Task: estimate the PET-OMat-S (machine-learned potential) result for hexagonal NiFe2Co in P-6m2.
Answer: Voigt–Reuss–Hill shear modulus 44.76 GPa, Hill-averaged Young's modulus 120.5 GPa, elastic tensor component C11 207.1 GPa, elastic tensor component C12 140.3 GPa, elastic tensor component C13 61.46 GPa and elastic tensor component C33 241.5 GPa

Task: estimate the MS2 result for rhombohedral HgZnSeS in R3m (1 + 1 superlattice) (remark: doubtful: it includes the strain energy of another functional's geometry).
Answer: E_form -0.40 eV per atom

Q: What does DFT-LDA give for monoclinic Sn2Ge2SSe3 in Pm (4 + 4 superlattice)?
A: The me* is 0.23 m₀.

Task: estimate the GW (G₀W₀@PBE) result for monoclinic RbNaH2O2 in Pm.
Answer: computed band gap Eg 5.25 eV

Q: What does GGA-PBEsol give for CuAu-ordered GaAlAs2 in P-4m2?
A: The volume per atom is 22.8 Å3/atom.

Q: What does GGA-PBEsol give for CoRhNi2Cu2 in P3m1 (1 + 1 superlattice)?
A: The electronic DOS in a window of about ±0.4 eV centered on the Fermi energy is 1.145 states/eV per atom, the degree of spin polarisation around EF is -44.16 % and the maximum spin magnetic moment on a single atom is 1.640 μ_B.

Q: What does GGA-PBEsol give for monoclinic IrCo2Pt in C2/m?
A: The volume per atom is 12.8 Å3/atom.

Task: estimate the rev-vdW-DF2 result for 1T-TiSe2 in P-3m1.
Answer: computed band gap Eg 0.00 eV
Experimentally, it has a band gap of 0.08 eV (1T, normal state (1x1x1), 300 K, ARPES).

Q: What does DFT-LDA give for a sheet of Al2SeS (two layers, parallel, Se over Al) (remark: doubtful)?
A: The valence band maximum below the vacuum level is 5.70 eV.

Task: estimate the GGA-PBEsol result for Mg3Sb2 in P-3m1.
Answer: a-axis lattice constant 4.555 Å, c lattice constant 7.182 Å, ρ_calc 4.071 g/cc, mean nearest-neighbour (NN) spacing 2.877 Å and mean nearest-neighbour (NN) distance of antimony for a coordination number of 7 2.951 Å
As measured, it has a = 4.57, c = 7.22 Å and a density of 3.99 g/cm³ (hexagonal, 298 K).

Task: estimate the GGA-PBE result for TaAsP in Pmmn (2 + 2 superlattice).
Answer: mean nearest-neighbour (NN) distance of phosphorus for a coordination number of 10 2.722 Å

Q: What does r²SCAN give for Tl2TeCl6 in Fm-3m?
A: The E_form is -0.96 eV per atom.

Q: What does GFN1-xTB (tight binding) give for trigonal MoWS3Se in P3m1 (1 + 1 superlattice)?
A: The volume per atom is 17.7 Å3/atom.

Q: What does PBE+D3(BJ) give for trigonal NaCuIn2I8 in P3m1 (2 + 2 superlattice)?
A: The ρ_calc is 5.552 g/cc, the mean nearest-neighbour (NN) spacing is 3.016 Å, the a-axis lattice constant is 4.176 Å, the c lattice constant is 52.74 Å, the mean nearest-neighbour (NN) distance of sodium for a coordination number of 6 is 3.122 Å and the mean nearest-neighbour (NN) distance of copper for a coordination number of 6 is 2.834 Å.

Q: What does DFT-LDA give for a two-dimensional (2D) nanosheet of GeSb2STe3 (remark: doubtful)?
A: The electron affinity is 4.57 eV.

Q: What does PW91 give for tetragonal AgAlSeS in P-4 (2 + 2 superlattice)?
A: The volume per atom is 23.7 Å3/atom.

Q: What does SevenNet-0 (machine-learned potential) give for orthorhombic Ga2AlInSb4 in Pmm2 (1 + 1 superlattice)?
A: The Voigt–Reuss–Hill shear modulus is 14.57 GPa, the Hill-averaged Young's modulus is 39.05 GPa, the ν_VRH is 0.340, the estimated Vickers hardness (empirical correlation) is 2.201 GPa, the longitudinal wave velocity of the polycrystalline aggregate is 3.455 km s⁻¹ and the aggregate shear-wave velocity VS is 1.702 km s⁻¹.

Task: estimate the GGA-PBEsol result for trigonal AlGaB2P4 in P3m1 (2 + 2 superlattice).
Answer: E_form -0.17 eV per atom

Task: estimate the r2SCAN+rVV10 result for a two-dimensional (2D) nanosheet of BP (two layers, turned 180°, B over B).
Answer: adhesion energy between the two layers 0.275 J/m^2

Q: What does PET-OMat-S+D3(BJ) (machine-learned potential) give for a two-dimensional (2D) nanosheet of HfSe2 (two layers, turned 180°, Se over Hf)?
A: The adhesion energy between the two layers is 0.374 J/m^2.

Task: estimate the GGA-PBE result for orthorhombic PdRuFe4 in Cmmm (1 + 1 superlattice).
Answer: E_form 0.11 eV per atom

Q: What does GGA-PBEsol give for silver subfluoride (Ag2F) in P-3m1?
A: The volume per atom is 14.3 Å3/atom.
As measured, it has a volume of 14.56 Å³/atom (diffraction).

Task: estimate the LAK result for tetragonal TiSnSe4 in I-4 (1 + 1 superlattice) (remark: doubtful: it includes the strain energy of another functional's geometry).
Answer: E_form -0.65 eV per atom

Q: What does rev-vdW-DF2 give for a two-dimensional (2D) nanosheet of MoTe2 (two layers, turned 180°, Te over Mo) (remark: doubtful)?
A: The adhesion energy between the two layers is 0.343 J/m^2.